D022 Al3Ti by PW91 => mean density of states in a window of roughly ±0.2 eV centred on E_F 0.447 states/eV per atom, average v_F 4.547 10⁵ m/s
Si4TiV (No. 38), (010)-plane biaxial strain: +2.4%, cell clamped out of plane by vdW-DF-cx => mean density of states in a window of roughly ±0.2 eV centred on E_F 0.525 states/eV per atom
Al2CoPt (No. 123) by MACE-MPA-0 (machine-learned potential) => min. optical phonon freq. at Γ (imag. as negative) 103.2 cm^-1
PdNi5Sn2 (Pmm2), on the lattice of PdAg5Sn2 by rSCAN => total magnetic moment per atom 0.3 Bohr magnetons per atom
PbSnO2 (P4mm) by TASK => calculated smallest direct gap 3.045 eV
ordered In0.5Al0.5BP2 (No. 38), ε_[001] = -1%, uniaxial by PBE => hole effective mass (harmonic mean over directions) 0.279 m_e, energy relative to the unstrained structure 0.972 meV/atom, uniaxial stress (tension positive) -1.759 GPa
LiNbO3 (Pm-3m) by AM05 => structural energy difference relative to the R3m form 78.20 meV/atom
Ge4TiV (No. 22) by PET-OMAD-S (machine-learned potential) => min. optical phonon freq. at Γ (imag. as negative) 102.3 cm^-1
ordered Sn0.5Ge0.5O (No. 129) by MACE-MPA-0 (machine-learned potential) (remark: doubtful: it includes the strain energy of another functional's geometry) => formation energy -1.3 eV/atom
Sb2S3 (R-3m) by PBE+D3(BJ) => cell volume per atom 24 Å^3/atom; vs measured: Sb2S3 (Pnma): volume 24.25 Å³/atom (diffraction)
ordered Hf0.5Ti0.5N (No. 129), constrained to the HfScN2 lattice by PBEsol => mean density of states in a window of roughly ±0.2 eV centred on E_F 0.420 states/eV per atom
BaCu2LaO6 (No. 123) by PBE => formation energy -1.7 eV/atom
PtPdSe2S2, sheet, +1.5% uniaxial strain along a shortest lattice vector by HSE06@PBE => calculated energy gap 2.1 eV
Hf2Si4WZr (No. 47), under 12 GPa pressure by rSCAN => mean density of states in a window of roughly ±0.2 eV centred on E_F 0.469 states/eV per atom
Ni2Au2CdGe (P-6m2) by PBE => cell volume per atom 16 Å^3/atom
NaTe2Tl (No. 119) by r2SCAN+rVV10 => calculated energy gap 0.0 eV